ordered AgGaS0.5Se1.5 (space group C2, no. 5), +1.6% biaxial strain in the (001) plane, other dimensions held by HSE06 hybrid DFT (remark: without LO-TO splitting) => maximum zone-center phonon frequency (no LO-TO splitting) 323 1/cm
MgPbBaO2Br2 (space group Cm, no. 8) by DFT (PBEsol) (remark: without LO-TO splitting) => maximum zone-center phonon frequency (no LO-TO splitting) 582 1/cm
Cd4PbTe2Se3 (space group Cm, no. 8) by DFT (PBEsol) (remark: without LO-TO splitting) => maximum zone-center phonon frequency (no LO-TO splitting) 195 1/cm
Pt2TiCaGe (space group I-4m2, no. 119) by HSE06 hybrid DFT (remark: without LO-TO splitting) => maximum zone-center phonon frequency (no LO-TO splitting) 277 1/cm
IrLaH6 (space group R-3m, no. 166) by MACE-MPA-0 (machine-learned potential) (remark: without LO-TO splitting) => maximum zone-center phonon frequency (no LO-TO splitting) 2112 1/cm
Au3Ti2Mg (space group P4/mmm, no. 123) by DFT (PBEsol) (remark: without LO-TO splitting) => maximum zone-center phonon frequency (no LO-TO splitting) 248 1/cm
Mg2Si (space group Fm-3m) by DFT (PBEsol) (remark: without LO-TO splitting) => maximum zone-center phonon frequency (no LO-TO splitting) 282 1/cm [experiment: highest zone-centre phonon = 266.9 cm⁻¹ (300 K, infrared-active TO mode)]
Al7P2As2Sb3 (space group R3m) by r2SCAN meta-GGA (remark: without LO-TO splitting) => maximum zone-center phonon frequency (no LO-TO splitting) 443 1/cm
Bi2Se3 (space group P21/m, no. 11), -4.5% biaxial strain in the (100) plane by DFT (PBEsol) (remark: without LO-TO splitting) => maximum zone-center phonon frequency (no LO-TO splitting) 183 1/cm [experiment: unstrained Bi2Se3 (rhombohedral, R-3m): highest zone-centre phonon = 174 cm⁻¹ (Raman spectroscopy)]
rock-salt InP (space group Fm-3m, no. 225), +1% biaxial strain in the (110) plane, other dimensions held by vdW-DF-C09 (remark: without LO-TO splitting) => maximum zone-center phonon frequency (no LO-TO splitting) 165 1/cm [experiment: InP (F-43m): highest zone-centre phonon = 304 cm⁻¹ (at room temperature, by Raman scattering, on a single crystal)]
AlAg2Lu3 (space group P-3m1, no. 164) by DFT (PBEsol) (remark: without LO-TO splitting) => maximum zone-center phonon frequency (no LO-TO splitting) 246 1/cm
ordered W0.75Mo0.25N (space group P3m1, no. 156) by PET-OMat-S (machine-learned potential) (remark: without LO-TO splitting) => maximum zone-center phonon frequency (no LO-TO splitting) 709 1/cm